Simulation summary

According to r2SCAN+U, RbSrFe3O6 [P21] has a bulk modulus K of 42 GPa.
According to r2SCAN+rVV10, monoclinic PtSnSe$_4$ (platinum tin selenide) [P2/m, monoclinic] (no spin) has a ρ of 7.34 g cm⁻³ and a cohesive energy per atom of 3.86 eV/atom.
At the DFT-r2SCAN level, rhombohedral Ti$_2$W$_2$C$_3$ (titanium tungsten carbide) [R-3m, rhombohedral] shows a shear modulus G of 163.5 GPa and an elastic modulus of 415 GPa.
According to DFT-r2SCAN, tetragonal FeNb$_{15}$O$_{11}$ (iron niobium oxide) [P4/mmm, tetragonal] has a V/N of 13.5 A^3/atom.
According to DFT-r2SCAN, cubic intermetallic Ti$_2$TcIr [Fm-3m, cubic] has a ρ of 10.90 g cm⁻³, an energy relative to competing phases of -150 meV/atom, a cohesive energy per atom of 6.63 eV/atom and a total DOS at the Fermi energy of 0.21 per eV per atom.
In the lab, AlF3 (R-3c) shows a cohesive energy of 510 kcal/mol (298 K). In the lab, AlF3 (trigonal, R-3c) shows a density of 3.1 g/cm³. According to DFT-r2SCAN, cubic AlF$_3$ (aluminum fluoride) [I4$_1$32, cubic] has a ρ of 2.25 g cm⁻³, an energy relative to competing phases of 138 meV/atom and a cohesive energy per atom of 5.29 eV/atom.
At the DFT-r2SCAN level, Cu2Au5Al [Pbam] shows a shear modulus G of 29 GPa and an elastic modulus of 82 GPa.
Experimentally, Mo2Ga2C (P63/mmc) has a band gap of 0 eV (metallic, no gap). According to r2SCAN+DMFT at 600 K with a fixed double counting, paramagnetic, hexagonal Mo$_2$Ga$_2$C (molybdenum gallium carbide) [P6$_3$/mmc, hexagonal] has a computed paramagnetic-phase band gap from dynamical mean-field theory of 0.0 eV, an effective mass enhancement from dynamical mean-field theory of 1.10, a Sommerfeld parameter γ per f.u. in dynamical mean-field theory (DMFT) of 4.7 mJ/(mol K²), a max. local √⟨m_z²⟩ (DMFT) of 1.74 μ_B and a maximum single-axis long-lived local moment of the paramagnetic phase from DMFT of 0.09 μ_B.
At the DFT-r2SCAN level, orthorhombic Mg$_3$HfO$_5$ (magnesium hafnium oxide) [Cmcm, orthorhombic] shows a V/N of 9.9 A^3/atom.
At the DFT-HSE06 level, monoclinic Ba$_3$Cr$_2$MnRu$_3$H$_{18}$ [Cc, monoclinic] shows a computed energy band gap of 2.38 eV.
At the DFT-r2SCAN level, orthorhombic BaPoO$_3$ [Imma, orthorhombic] shows a magnetic moment of 0.00 Bohr magnetons per atom.
At the DFT-r2SCAN level, monoclinic intermetallic PdPt$_3$Cu$_6$ [P2$_1$/m, monoclinic] shows a V/N of 13.1 A^3/atom.